Calculated properties

BaSrZnAl in R3m | HSE06 (remark: doubtful: it includes the strain energy of another functional's geometry) | formation energy -0.2 eV per atom
LaPdCuZn in R3m, In substituting for Zn, 1 in 8 | r2SCAN+SOC | DOS within ~0.4 eV of EF 0.577 states/eV per atom
(110) LiVSi2O6 surface in C2/c, d_slab = 12.5 Å | HSE06 | VBM depth below vacuum 6.2 eV
cubic K2LiAlH6 | SevenNet-0+D3(BJ) (machine-learned potential) | mean atomic volume 11 Å³/atom
BaBi2O6 in P-31m | r2SCAN | mean atomic volume 18 Å³/atom
(001) TiNb10 surface in C2/m, d_slab = 12.3 Å | PBEsol | DOS within ~0.2 eV of EF 1.391 states/eV per atom
YNiSn in P-62m | r2SCAN+rVV10 (remark: doubtful: it includes the strain energy of another functional's geometry) | formation energy -0.7 eV per atom
Rb2PbO3 in Pnma, Pb-site Ga, 1 out of 4 | PBEsol | net spin magnetic moment per cell 0.968 μB | maximum atom-resolved spin moment 0.438 μB
Sc2FeIr5B2 in P4/mbm, Ga substituting for B, 1 in 8 | rMS-RPBEl | DOS within ~0.4 eV of EF 0.383 states/eV per atom | spin polarisation in the vicinity of the Fermi level -2.18 % | net spin magnetic moment per cell 16.89 μB | maximum atom-resolved spin moment 3.250 μB
MoCr, slab cut parallel to the (010) plane, slab thickness ca. 11 Å, Miller indices {110} in the underlying cubic lattice, Ti substitution at the outermost Cr positions | LDA | DOS within ~0.2 eV of EF 0.880 states/eV per atom
trigonal LiNbO3, neutral F interstitial defect, 40 atoms/cell | GW (G₀W₀@HSE06) (remark: doubtful) | calculated largest energy gap near the Fermi level 3.390 eV; vs lab value: undoped LiNbO3 (R3c): band gap = 4.0 eV (approximate value)
(110) Mn2FeSn surface in F-43m, d_slab = 6.3 Å | HSE06 | work function Φ 4.2 eV
(10-10) CaZnSn surface in P63mc, d_slab = 12.0 Å | HSE06 | calculated Eg 0.0 eV
InTaO4 in Pnc2, neutral Ta-on-In antisite, 24-atom cell | WC (remark: doubtful: the moment doesn't fit the electron count, so bands are partly filled on this k-mesh) | net spin magnetic moment per cell 1.129 μB | maximum atom-resolved spin moment 0.439 μB
Zn2In3AlO8 in R-3m, neutral O interstitial, 28 atoms/cell | LDA | calculated largest energy gap near the Fermi level 1.010 eV | calculated highest occupied to lowest unoccupied eigenvalue gap 1.010 eV
Co2N in Pbcn, neutral vacant N site, 24-atom supercell, N-rich conditions | r2SCAN (remark: doubtful: it includes the strain energy of another functional's geometry) | E_f -0.2 eV
Ni8P in I4/mmm, Ni-site Co (next to 11 Ni and 1 P), 1 out of 24 | r2SCAN | DOS within ~0.4 eV of EF 0.974 states/eV per atom | spin polarisation in the vicinity of the Fermi level -54.04 % | net spin magnetic moment per cell 13.46 μB | maximum atom-resolved spin moment 1.913 μB
ScAgF4 in P21/c | HSE06 | calculated Eg 4.3 eV
Ca3WN3 in P63/m | N12 (remark: doubtful: it includes the strain energy of another functional's geometry) | formation energy -0.7 eV per atom
zeta-Cu10Sn3 in P63/m, Cu-site Mn (site 1 of 4), 1 out of 20 | r2SCAN | energy of substitution 0.1 eV
MnAl2Ge, slab cut parallel to the (001) plane, thickness ≈ 8 Å, indices referred to the ordered cell | r2SCAN | DOS within ~0.2 eV of EF 0.263 states/eV per atom | maximum atom-resolved spin moment 1.169 μB
(110) Ti4Ru5Sn surface in P4/mmm, d_slab = 6.5 Å | HISS | calculated Eg 0.0 eV
TiRhPtAu in I-4m2 | PBEsol | calculated Eg 0.0 eV
SrScSb in P4/nmm | PBEsol | DOS within ~0.4 eV of EF 1.192 states/eV per atom
(001) Fe3Pt2Pd surface in P2/m, d_slab = 6.5 Å | r2SCAN | DOS within ~0.2 eV of EF 0.757 states/eV per atom | spin polarisation in the vicinity of the Fermi level -60.22 % | maximum atom-resolved spin moment 3.259 μB
SrSeO3 in P21/m | MACE-MPA-0 (machine-learned potential) | mean atomic volume 16 Å³/atom; vs lab value: volume = 15.29 Å³/atom (295 K, diffraction)
(10-11) CaSn2Bi2 surface in R-3m, d_slab = 11.6 Å | PET-OMAD-S (machine-learned potential) | surface energy γ 0.8 J/m^2
PdAg3 in P63/mmc, neutral antisite Ag on the Pd sublattice, 24-atom supercell, Pd-rich conditions | HSE06 (remark: doubtful: it includes the strain energy of another functional's geometry) | E_f 0.5 eV
SnGeTe2 in Fdd2 | r2SCAN+rVV10 | calculated largest energy gap near the Fermi level 0.483 eV | calculated highest occupied to lowest unoccupied eigenvalue gap 0.483 eV
RuRhGa2 in P4/mmm, Rh-site Ag, 1 out of 8 | PBEsol | DOS within ~0.4 eV of EF 0.352 states/eV per atom
SrNi2Ga2, (101) film, about 12 Å thick (on the ordered crystal's own axes) | PBEsol | a-axis lattice constant 4.145 Å | lattice parameter b 11.08 Å | average nearest-neighbor distance ⟨dNN⟩ 2.442 Å | vertical distance between the top and bottom atoms 10.46 Å
La6BiSe5 in C2/m, Te substituting for Se (site 1 of 3), 1 in 15 | PBEsol | energy of substitution 1.0 eV